Formula, Space group, Case, Method, Remark, Result
Ni5B3, Cmcm, "(010) surface, no spin", r2SCAN, -, work function Φ 5.1 eV
TiSn7O16, Pmmm, -, r2SCAN+rVV10, -, crystal density 6.65 g/cc; energy above the lowest-energy combination of other phases 15 meV per atom; atomization energy per atom 5.23 eV per atom
rhombohedral ZnNdPO, "R-3m, no. 166", -, r2SCAN, -, crystal density 5.99 g/cc; energy above the lowest-energy combination of other phases -94 meV per atom
Mg4Hg, I4/m, -, r2SCAN, -, magnetization M 0.0 Bohr magnetons per atom
Y2In, P63/mmc, -, r2SCAN, the magnetic order is undecided, magnetization M 0.0 Bohr magnetons per atom
orthorhombic Zr2Pa, "Cmcm, no. 63", -, r2SCAN+rVV10, -, volume 23 Å³ per atom
trigonal Y2SrSe3(10-11) surface, "P-3m1, no. 164", -, r2SCAN, -, specific surface energy 0.7 J m-2
triclinic Al8Mg8O7N8S, "P1, no. 1", -, HSE06, -, volume 12 Å³ per atom
orthorhombic Mn11ZnO16, "C222, no. 21", -, r2SCAN+U, -, formation energy of a surface O vacancy 3.24 eV
MnNi7, Fm-3m, (111) surface, r2SCAN, -, H2O adsorption energy (r2SCAN) -0.62 eV; NH3 adsorption energy (r2SCAN) -0.95 eV; r2SCAN adsorption energy difference (H2O minus NH3) 0.335 eV
NaAgBi, P-6m2, -, r2SCAN, -, volume 25 Å³ per atom
triclinic Ga12In8CuLa11O48, "P1, no. 1", -, r2SCANh, -, formation energy from the elements -2.6 eV per atom
monoclinic ordered Mg0.8Zn0.2O, "C2/m, no. 12", -, r2SCAN, -, particle elongation (Gibbs–Wulff construction) 1.01; flatness of the Wulff polyhedron 1.001; relative area of the most exposed facet family in the Wulff construction 67 %; Wulff-averaged surface energy 1.04 J m-2; nanoparticle formation energy (size 5 nm) -2.597 eV per atom; sphericity of the Wulff shape 0.81
tetragonal InZn6AgTe8, "P-42m, no. 111", -, r2SCAN+rVV10, -, compression modulus 50 GPa
monoclinic Pt5Mn, "C2/m, no. 12", elements: metals, r2SCAN, -, formation energy of the most stable exchange antisite pair 0.07 eV
trigonal Ni2HgSe3, "P-3m1, no. 164", -, r2SCAN, -, Wulff-averaged surface energy 0.49 J m-2; relative area of the most exposed facet family in the Wulff construction 35 %; flatness of the Wulff polyhedron 2.369; particle elongation (Gibbs–Wulff construction) 1; sphericity of the Wulff shape 0.83; nanoparticle formation energy (size 5 nm) -0.254 eV per atom
Ca3AlAs3, Pnma, -, an optimally tuned hybrid (PBE-based), -, optimally tuned short-range exact-exchange fraction 32.7 %; spread of the Wannier function used for tuning 3.20 Å²
tetragonal BiLa3O2, "I4/mmm, no. 139", -, r2SCAN+rVV10, -, crystal density 7.70 g/cc; energy above the lowest-energy combination of other phases 89 meV per atom; atomization energy per atom 5.95 eV per atom; density of states at the Fermi level 0.63 per eV per atom
tetradymite-type Sb2Te2Se, -, -, r2SCAN+D4, -, calculated offset of the lowest direct gap above the band gap Eg in a free-standing single layer 0.20 eV; ionisation energy of a free-standing layer 5.07 eV; work function difference ΔΦ between the two faces of a free-standing layer 0.00 eV; calculated band gap increase from bulk to freestanding monolayer 0.60 eV; isolated-layer net areal moment density m/A 0 μB per nm²
orthorhombic NiCu2TeO6(110) surface, "Ibca, no. 73", -, r2SCAN+U, -, specific surface energy 1.1 J m-2
LSO (lutetium orthosilicate), -, (20-1) surface plane, r2SCAN, -, specific surface energy 1.2 J m-2
hafnium indium carbide MAX phase, "P63/mmc, no. 194", -, r2SCAN, -, magnetization M 0.0 Bohr magnetons per atom
monoclinic ordered In0.75Al0.25N, "Cm, no. 8", C interstitial (C_{i}), r2SCAN, may include the filling of a band, binding energy Eb of one inserted C atom -3.40 eV
orthorhombic Zr3Ca5F22, "P21212, no. 18", -, "a hybrid's calculation of manganese's light (HSE06 ΔSCF on r2SCAN+U's structure, scaled to measurement)", -, luminescence energy of divalent manganese 2.569 eV